Simulation summary

Within AM05, TaMo2 in P-3m1 is found to have an electronic density of states near the Fermi level (within about 0.2 eV) of 0.500 states/eV per atom, an average vF of 7.371 10⁵ m/s, a ħω_p (directional average) of 7.681 eV, an in-plane Drude plasma frequency of 7.551 eV, a Drude plasma energy ħω_p along the c axis of 7.935 eV and a direction-averaged ρλ of 7.439 10⁻¹⁶ Ω m².
antifluorite Na2Se in Fm-3m (+3% isotropic strain within the (001) plane) was studied in r²SCAN+D3(BJ), where its strain energy Es equals 7.148 meV per atom and its average in-plane normal stress (+ tensile, − compressive) equals 1.573 GPa.
Within r2SCAN, rock salt ScS (+3% isotropic strain within the (111) plane) is found to have an ab-plane ρ × λ of 9.149 10⁻¹⁶ Ω m², a ρ × λ parallel to the c axis of 9.190 10⁻¹⁶ Ω m², a strain energy Es of 15.57 meV per atom and an average in-plane normal stress (+ tensile, − compressive) of 4.560 GPa.
Ba2NBr in C2/m was studied in PBEsol, where its bulk modulus K equals 43 GPa.
Within PBEsol, wurtzite ZnO in P63mc (+2.25% uniaxial strain along [0001]) is found to have a VRH shear modulus G of 40.85 GPa, a Hill-averaged Young's modulus of 111.8 GPa, an elastic constant C11 of 195.1 GPa, an elastic constant C12 of 117.0 GPa and an elastic constant C13 of 104.5 GPa. Measurements on unstrained ZnO (P63mc) find a shear modulus of 44.2 GPa and a C11 of 207 GPa (300 K). Measurements on unstrained ZnO (hexagonal, P63mc) find a Young's modulus of 122 GPa (293 K, polycrystal average from single-crystal data). Measurements on unstrained ZnO (zincite, P63mc) find a C12 of 121.1 GPa (single crystal, 298 K) and a C13 of 104 GPa (single crystal, 298 K).
Within PBEsol, Cs2SeCl6 in Fm-3m is found to have a frequency of the lowest Γ-point optical mode (negative values denote imaginary frequencies) of 47.74 cm⁻¹.
Within PBEsol0, chalcopyrite InCuTe2 is found to have a theoretical smallest direct gap of 1.126 eV. In experiments on InCuTe2 (I-42d), the band gap is 0.95 eV (chalcopyrite, 298 K).
Within LDA, MoTaC2 in P-3m1 is found to have a formation energy per atom of -0.13 eV per atom.
cubic K2SiF6 in Fm-3m (at 3 GPa) was studied in PBEsol, where its cell volume per atom equals 13.2 Å³/atom. In the lab, K2SiF6 (Fm-3m) at ambient pressure shows a volume of 14.47 Å³/atom (diffraction).
Within PET-OMAD-S (machine-learned potential), K4TeSe in P4/mmm is found to have a VRH shear modulus G of 8.03 GPa, a Hill-averaged Young's modulus of 20.48 GPa, a highest Γ-point phonon frequency of the simulation cell of 144.9 cm⁻¹, a ΔE_mix vs. Fm-3m K2Te and Fm-3m K2Se of 6.769 meV per atom, a Poisson's ratio (Voigt–Reuss–Hill average) of 0.275 and a vL (polycrystal) of 3.222 km/s.
TaZrCN in P4/mmm was studied in r2SCAN, where its electronic density of states near the Fermi level (within about 0.2 eV) equals 0.304 states/eV per atom, its average vF equals 9.330 10⁵ m/s, its ħω_p (directional average) equals 7.902 eV, its in-plane Drude plasma frequency equals 7.678 eV, its Drude plasma energy ħω_p along the c axis equals 8.333 eV and its direction-averaged ρλ equals 7.479 10⁻¹⁶ Ω m².
NaSbF6 in Fm-3m (at 1.5 GPa) was studied in r2SCAN (remark: doubtful), where its directionally averaged hole effective mass (harmonic mean) equals 4.349 mₑ.
body-centered cubic Li was studied in PBEsol, where its length of lattice vector a equals 3.434 Å, its crystal density equals 0.569 g cm⁻³, its average nearest-neighbor distance equals 2.974 Å, its shortest Li–neighbor distance in the first coordination shell equals 2.974 Å and its longest Li bond length in the first coordination shell equals 2.974 Å. In the lab, it shows a = 3.51 Å (bcc, higher-temperature allotrope) and a density of 0.53 g/cm³ (bcc, 298 K).
marcasite-type FeSe2 in Pnnm (-1% uniaxial strain along [001]) was studied in HSEsol, where its theoretical bandgap energy equals 1.41 eV. Experiment gives unstrained FeSe2 (Pnnm) a band gap of 0.9 eV.
InBPSb in P3m1 was studied in PBEsol (remark: without LO-TO splitting), where its highest phonon wavenumber at q = 0 (without LO–TO splitting) equals 658 cm⁻¹.
calcite-type CdCO3 was studied in LDA, where its directionally averaged hole effective mass (harmonic mean) equals 1.506 mₑ.
wurtzite ZnS (-2% axial strain in the [0001] direction) was studied in PBEsol, where its length of lattice vector a equals 3.803 Å, its lattice parameter c equals 6.087 Å, its crystal density equals 4.244 g cm⁻³, its average nearest-neighbor distance equals 2.308 Å, its shortest S–neighbor distance in the first coordination shell equals 2.308 Å and its longest S bond length in the first coordination shell equals 2.316 Å. Experiment gives unstrained ZnS (wurtzite 2H, P63mc) a density of 4.084 g/cm³ (X-ray density). Experiment gives unstrained ZnS (wurtzite, P63mc) a = 3.81, c = 6.26 Å.
Within r2SCAN, HfZrTiN3 in I4mm is found to have an electronic density of states near the Fermi level (within about 0.2 eV) of 0.334 states/eV per atom, a ħω_p (directional average) of 6.790 eV, an in-plane Drude plasma frequency of 7.834 eV, a Drude plasma energy ħω_p along the c axis of 3.942 eV, a direction-averaged ρλ of 8.324 10⁻¹⁶ Ω m² and an ab-plane ρ × λ of 6.500 10⁻¹⁶ Ω m².
Within PET-OMAD-S (machine-learned potential), TlCa in R-3m is found to have a vL (polycrystal) of 2.771 km/s, a vt (polycrystal) of 1.474 km/s and a Debye temperature from elastic wave velocities of 161.5 K.
wurtzite AlN in P6_3mc (1.5 GPa) was studied in HSE06+D3(BJ), where its theoretical bandgap energy equals 5.61 eV. In experiments on AlN (wurtzite, P63mc) at ambient pressure, the band gap is 6.2 eV (300 K, direct).
Within PBE, NiAs-type SnIr (-1.6% isotropic strain within the (0001) plane) is found to have an electronic density of states near the Fermi level (within about 0.2 eV) of 0.381 states/eV per atom, an average vF of 8.173 10⁵ m/s, a strain energy Es of 7.702 meV per atom and an average in-plane normal stress (+ tensile, − compressive) of -3.897 GPa.
AlGaN2 in R-3m was studied in PBE, where its cell volume per atom equals 9.1 Å³/atom.
Within PBE+D3(BJ), B2 AuLu in Pm-3m (-1.5% isotropic strain within the (001) plane) is found to have a cell volume per atom of 21.0 Å³/atom. Experimentally, unstrained AuLu (Pm-3m) has a volume of 21.35 Å³/atom (diffraction).
heazlewoodite-type Ni3Se2 was studied in PET-OMAD-S (machine-learned potential), where its cell volume per atom equals 14.5 Å³/atom. Measurements on it find a volume of 15.21 Å³/atom (diffraction).